First-principles data

When In2Si2O7 [C2/m] (-1% biaxial strain in the (001) plane) is calculated with mBJ, the electron band mass is 0.44 m_e.
When defect chalcopyrite CdGa2Se4 [I-4] (+0.75% biaxial strain in the (110) plane) is calculated with GGA-PBE, the electron band mass is 0.14 m_e. When unstrained CdGa2Se4 (I-4) is measured, the electron mass is 0.14 m_e (single crystal, 13 K, analysis of measured exciton spectra).
We ran GGA-PBEsol on Sr2TiZrO6 [P4/mmm] (remark: doubtful) and found that its electron band mass is 0.65 m_e.
When Li4BaN2 [I41/amd] (+0.5% biaxial strain in the (110) plane) is calculated with PBE+D3(BJ), the electron band mass is 0.30 m_e.
We ran GGA-PBEsol on InGaAlN3 [Imm2] (+2.4% biaxial strain in the (001) plane) and found that its electron band mass is 0.14 m_e.
When Al2PAs [R3m] is calculated with GGA-PBE, the electron band mass is 0.32 m_e.
We ran GGA-PBEsol on InScO3 [C2/m] and found that its electron band mass is 0.41 m_e.
When Si2P2O [Cmc21] is calculated with GGA-PBEsol, the electron band mass is 0.42 m_e.
When CsBaBr3 [Pnma] (on the lattice of CsPbBr3) is calculated with LAK, the electron band mass is 0.79 m_e.
When Rb4Pd3Ni3S8 [C2] is calculated with GGA-PBE (remark: doubtful), the electron band mass is 1.07 m_e.
We ran GGA-PBEsol on BaSrPdO3 [Imm2] and found that its electron band mass is 0.44 m_e.
When HfSnSi2O8 [I-4m2] is calculated with GGA-PBE, the electron band mass is 0.42 m_e.
We ran BLYP on LaScAl2O6 [I-42m] and found that its electron band mass is 1.47 m_e.
We ran vdW-DF-cx on CuMnO2 [P-1] (-1.2% biaxial strain in the (100) plane) and found that its electron band mass is 0.81 m_e.
We ran GGA-PBE on Pb2HfTiO6 [P4mm] (remark: doubtful) and found that its electron band mass is 0.93 m_e.
When BaSrTi2O6 [R3m] (-0.8% biaxial strain in the (0001) plane) is calculated with GGA-PBE, the electron band mass is 1.04 m_e.